Nb5Ir4Rh [P4/mmm] was studied in HSE06, where its calculated E_gap equals 0.0 eV.
In the lab, Zn2GeO4 (R-3) shows a band gap of 4.9 eV (300 K). cubic spinel zinc orthogermanate was studied in DD-r2SCANH, where its calculated E_gap equals 4.2 eV.
Within HSE06, a thin (001)-oriented layer of SrNi₄P₂ (thickness t ≈ 9 Å (ordered-cell indices), Ca substitution at the outermost Sr sites) is found to have a calculated E_gap of 0.0 eV.
Within HSE06, CaMg₃La₂Pt₄ [C222] is found to have a calculated E_gap of 0.0 eV.
The (101) facet of V₂Sn [I4/mmm] (slab thickness = 12.1 Å) was studied in HSE12, where its calculated E_gap equals 0.0 eV.
Within HISS, the (100) facet of Ti₃C [Immm] (slab thickness = 9.1 Å) is found to have a calculated E_gap of 0.0 eV.
HfTi₃V₆Mo₄ [Cm] was studied in r2SCAN, where its calculated E_gap equals 0.0 eV.
The (100) facet of Rh₂PdSi₂ [P4/mbm] (slab thickness = 13.8 Å) was studied in HSE06, where its calculated E_gap equals 0.0 eV.
Within HISS, the (100) facet of Sc₄TiN₄ [I4/m] (slab thickness = 10.4 Å) is found to have a calculated E_gap of 0.0 eV.
Experiment gives bulk ZrS2 (P-3m1) a band gap of 1.82 eV. Within EV93, the (100) facet of zirconium disulphide [P2₁/m] (slab thickness = 14.4 Å) is found to have a calculated E_gap of 1.4 eV.
Within HSE06, the (101̄0) facet of FeCoNi₂ [P3̄m1] (slab thickness = 8.5 Å) is found to have a calculated E_gap of 0.0 eV.
The (100) facet of Ta₃Mo [Pmma] (slab thickness = 4.6 Å) was studied in HSE06, where its calculated E_gap equals 0.0 eV.
Within PBEsol, the (111) surface of Ti6Ga2C [Fm-3m] (4.7 Å film) is found to have a calculated E_gap of 0.0 eV.
Within r2SCAN, the (001) surface of CrNi4 [I4/m] (3.4 Å film) is found to have a calculated E_gap of 0.0 eV.
Within PBEsol, Be₂Cd₃SSe₄ [Imm2] is found to have a calculated E_gap of 1.3 eV.
Hf₃Ru₂Ir [P4/mmm] was studied in HSE06, where its calculated E_gap equals 0.0 eV.
Within rev-vdW-DF2, Co₃Ni₅ [P2/m] is found to have a calculated E_gap of 0.0 eV.
The (100) facet of Y₂GaSi₂ [Immm] (slab thickness = 6.0 Å) was studied in HISS, where its calculated E_gap equals 0.0 eV.
The (101̄1) facet of Ti₇Cr₆ [R3̄m] (slab thickness = 8.2 Å) was studied in HSE06, where its calculated E_gap equals 0.0 eV.
Within LDA, the (110) facet of MgYPd₂ [P4/mmm] (slab thickness = 4.8 Å) is found to have a calculated E_gap of 0.0 eV.
YZn₂Ga₂ [I4/mmm] was studied in r2SCAN+D3(BJ)-ATM, where its calculated E_gap equals 0.0 eV.
Within HSE06, Li₄Tl₂Al₂Se₃S₅ [P1] is found to have a calculated E_gap of 2.7 eV.
Within HSE06, the (010) facet of Y₂ScAlO₆ [P2₁/c] (slab thickness = 5.5 Å) is found to have a calculated E_gap of 4.6 eV.
Within mTASK, Mg2CdSe3 [Cc] is found to have a calculated E_gap of 4.1 eV.
Within HSE06, the (010) facet of CaPtAl [Pbcm] (slab thickness = 7.5 Å) is found to have a calculated E_gap of 0.0 eV.
Mg₂Cd₄S₅Te [Cm] was studied in HSEsol, where its calculated E_gap equals 1.7 eV.
The (112̄0) facet of RbLaSe₂ [R3̄m] (slab thickness = 17.6 Å) was studied in HSE06, where its calculated E_gap equals 2.8 eV.
The (110) facet of LaRhGe [I4₁md] (slab thickness = 7.6 Å) was studied in HISS+SOC, where its calculated E_gap equals 0.0 eV.
Within mBEEF, the (0001) facet of Nb₂W₃Mo₄ [P3̄m1] (slab thickness = 16.6 Å) is found to have a calculated E_gap of 0.0 eV.
Measurements on Cd2ZnSe3 (alloy, P63mc) find a band gap of 1.99 eV (295 K, photoluminescence). Cd₂ZnSe₃ [Cmc2₁] was studied in GAM, where its calculated E_gap equals 0.9 eV.
Within HSE06, the (010) surface of BiMnSe3 [P21/m] (12.7 Å film) is found to have a calculated E_gap of 0.0 eV.
Within PBEsol, the (101̄1) facet of SrLa₂ [P3̄m1] (slab thickness = 15.5 Å) is found to have a calculated E_gap of 0.0 eV.